Calculated properties

At the HSE06+D3 level, ZnGa2SiSb4 (space group I-4) shows a formation energy of -0.07 eV per atom.
According to PBE, MnP-type RuP has a magnetic moment of 0.00 μB per atom.
At the r²SCAN+rVV10 level, BiTiSbO6 (space group P312) shows a calculated band gap of 2.16 eV.
According to HSE06, Ra2CdH6 (space group Fm-3m) has a calculated least direct gap of 2.69 eV.
According to r2SCAN, Li2S (space group P-62m) has a density of 1.78 g/cm³ and a cohesive energy of 3.47 eV/atom. Experiment gives Li2S (antifluorite, Fm-3m) a cohesive energy of 250.8 kcal/mol, or 3.625 eV per atom. Experiment gives Li2S (fluorite, Fm-3m) a density of 1.63 g/cm³ (X-ray).
According to r²SCAN+D4, (C4H4N2)(C2I2) (space group P-1) has a volume of 15.5 Å³ per atom. Measurements on it find a volume of 15.73 Å³/atom (293 K, diffraction).
According to HSE06+D3, TlNdSe2 (space group R-3m) has a formation energy of -1.56 eV per atom.
According to PBE, YScSeS (space group P3m1) has a shear modulus of 50 GPa and a Young's modulus of 125 GPa.